DFT results

When Ba2TiNbS6 (No. 164) is calculated with DFT (PBEsol), the lattice constant a is 6.739 Å, the lattice constant c is 5.684 Å, the density is 4.514 g/cm³, the mean distance to the nearest neighbour is 2.621 Å, the shortest distance from Ba to its first shell of neighbours is 3.370 Å and the longest distance from Ba to its first shell of neighbours is 3.434 Å.

When RbCu2CoO3 (Pnma) is calculated with PBE+U, the lattice constant a is 9.060 Å, the lattice constant b is 7.721 Å and the lattice constant c is 7.812 Å.

We ran DFT (PBEsol) on InAlO3 (No. 161) (-1% (0001) biaxial strain) and found that its lattice constant a is 5.099 Å, its lattice constant c is 13.44 Å, its density is 6.250 g/cm³, its mean distance to the nearest neighbour is 1.925 Å, its shortest distance from In to its first shell of neighbours is 2.094 Å and its longest distance from In to its first shell of neighbours is 2.276 Å.

When CaPbHfTiO6 (No. 6) (at p = 12 GPa) is calculated with r2SCAN meta-GGA (remark: doubtful: the cells may differ in a second way, such as a distortion that only some of them made, so their differences needn't come from the stated change), the lattice constant a is 3.895 Å, the lattice constant b is 3.894 Å, the lattice constant c is 7.975 Å, the density is 7.820 g/cm³, the mean distance to the nearest neighbour is 2.030 Å and the shortest distance from O to its first shell of neighbours is 1.764 Å.

When PbZrO3 (Amm2) is measured, a = 4.134, b = 5.89, c = 5.897 Å (diffraction, on the paper's own axes). When unstrained PbZrO3 (Pbam) is measured, the density is 8.3 g/cm³. When lead zirconate (No. 38) (-1% axial strain in the [010] direction) is calculated with r2SCAN meta-GGA, the lattice constant a is 4.149 Å, the lattice constant b is 5.837 Å, the lattice constant c is 6.046 Å, the density is 7.858 g/cm³, the mean distance to the nearest neighbour is 2.101 Å and the shortest distance from Pb to its first shell of neighbours is 2.360 Å.

When Ag5In3Sb4 (No. 25) (+0.8% (001) biaxial strain) is calculated with DFT (PBEsol), the lattice constant a is 4.149 Å, the lattice constant b is 4.175 Å, the lattice constant c is 15.82 Å, the density is 8.309 g/cm³, the mean distance to the nearest neighbour is 2.950 Å and the shortest distance from Ag to its first shell of neighbours is 2.872 Å.

When LaLuAl2O6 (No. 164) (+0.75% (11-20) biaxial strain) is calculated with r2SCAN meta-GGA, the lattice constant a is 3.552 Å, the lattice constant c is 11.49 Å, the density is 6.188 g/cm³, the mean distance to the nearest neighbour is 1.941 Å, the shortest distance from Al to its first shell of neighbours is 1.783 Å and the longest distance from Al to its first shell of neighbours is 1.804 Å.

When BaAl2HfO6 (No. 123) is calculated with DFT (PBEsol), the lattice constant a is 3.736 Å, the lattice constant c is 7.440 Å, the density is 7.447 g/cm³ and the mean distance to the nearest neighbour is 1.992 Å.

We ran DFT (PBEsol) on HfMoSi (Pnma) and found that its lattice constant a is 6.909 Å, its lattice constant b is 3.461 Å, its lattice constant c is 8.140 Å, its density is 10.32 g/cm³, its mean distance to the nearest neighbour is 2.569 Å and its shortest distance from Si to its first shell of neighbours is 2.497 Å.

Measurements on unstrained FeNi2S4 (violarite, spinel type, Fd-3m) find a = 9.53 Å and a density of 4.725 g/cm³ (298 K, X-ray diffraction). When violarite (FeNi2S4) (Fd-3m) (-0.75% biaxial strain in the (111) plane) is calculated with DFT (PBEsol), the lattice constant a is 9.224 Å, the density is 5.104 g/cm³, the mean distance to the nearest neighbour is 2.130 Å, the shortest distance from Fe to its first shell of neighbours is 2.079 Å, the longest distance from Fe to its first shell of neighbours is 2.080 Å and the strain normal to the (111) plane is 0.841 %.

When Zr3Hf2Se10 (I4/mmm) (at 1.5 GPa) is calculated with DFT (PBE), the lattice constant a is 4.629 Å, the lattice constant c is 32.72 Å, the density is 6.729 g/cm³, the mean distance to the nearest neighbour is 2.829 Å and the mean distance from the Se site to its 4 nearest neighbours is 2.834 Å.

We ran PBE+D3(BJ) on LaYTe6 (No. 38) and found that its lattice constant a is 4.329 Å, its lattice constant b is 4.327 Å, its lattice constant c is 25.67 Å, its density is 6.860 g/cm³, its mean distance to the nearest neighbour is 3.128 Å and its shortest distance from Te to its first shell of neighbours is 3.061 Å.